How well do first-principles methods describe FePb2C6N6 (P-3)?

Lattice constant c. Calculations give 5.27 Å with r2SCAN+rVV10. Measurements give 5.453 Å (Rietveld refinement of X-ray and neutron powder diffraction).

Lattice constant a. Calculations give 7.12 Å with r2SCAN+rVV10. Experiment gives 7.135 Å (Rietveld refinement of X-ray and neutron powder diffraction).